According to PBEsol, In2Ga2BAs5 (space group I-4m2) (+1.5% uniaxial strain along [110]) has a volume of 23 Å³/atom.
At the PBEsol level, Ba3ZrTi2O9 (space group P-3m1) shows a volume of 13 Å³/atom.
At the optPBE-vdW level, Hf2VW (space group Fm-3m) shows a volume of 19 Å³/atom.
According to SCAN+rVV10, CaMg2NAs (space group P4/mmm) has a volume of 17 Å³/atom.
At the r2SCAN level, Li4SrP2 (space group R-3m) shows a volume of 18 Å³/atom.
At the PET-OMAD-S (machine-learned potential) level, Na2PtP2 (space group Cmcm) shows a volume of 21 Å³/atom.
According to SevenNet-0 (machine-learned potential), Mg3S2Se (space group R3m) has a volume of 24 Å³/atom.
According to PBEsol, K2TaSBr5 (space group I4mm) has a volume of 30 Å³/atom.
At the PBEsol level, YRuCu (space group Imma) shows a volume of 17 Å³/atom.
At the r2SCAN level, PtAlO2 (space group R-3m) shows a volume of 10 Å³/atom.
At the rVV10 level, Ti3S3Se2Te (space group Cm) shows a volume of 22 Å³/atom.
At the r2SCAN level, NaAsSe2 (space group R-3m) shows a volume of 23 Å³/atom. Experimentally, NaAsSe2 (Pc) has a volume of 25.47 Å³/atom (100 K, diffraction).
At the PBEsol level, K2PdBr4 (space group I4/mmm) shows a volume of 33 Å³/atom. As measured, K2PdBr4 (P4/mmm) has a volume of 33.79 Å³/atom (diffraction).
According to PET-OMAD-S (machine-learned potential), ordered Ga0.25Al0.75N (space group R3m) (at 12 GPa) has a volume of 10 Å³/atom.
At the PET-MAD-S 1.6 (machine-learned potential) level, Ti2In2N (space group R-3m) shows a volume of 16 Å³/atom.
At the AM05 level, TiPdZnAl (space group F-43m) shows a volume of 15 Å³/atom.
At the WC level, ScTaAu8 (space group P4/m) shows a volume of 17 Å³/atom.
According to r2SCAN+rVV10+SOC, BaZn2Ni (space group R-3m) has a volume of 22 Å³/atom.
According to HSE06, MgCa3O4 (space group P-43m) has a volume of 16 Å³/atom.
At the SevenNet-0 (machine-learned potential) level, RhPt (space group P4/mmm) shows a volume of 15 Å³/atom.
According to HSE06, ordered Al0.625In0.375 (space group Amm2) has a volume of 22 Å³/atom.
At the LDA level, Sc3YAl2N6 (space group P-3m1) shows a volume of 10 Å³/atom.
According to PBEsol, ordered Na0.75Li0.25Br (space group Pm-3m) has a volume of 25 Å³/atom.
At the HSE06+D3(BJ) level, InP (space group P4/nmm) shows a volume of 21 Å³/atom. Experimentally, InP (F-43m) has a volume of 25.41 Å³/atom (diffraction).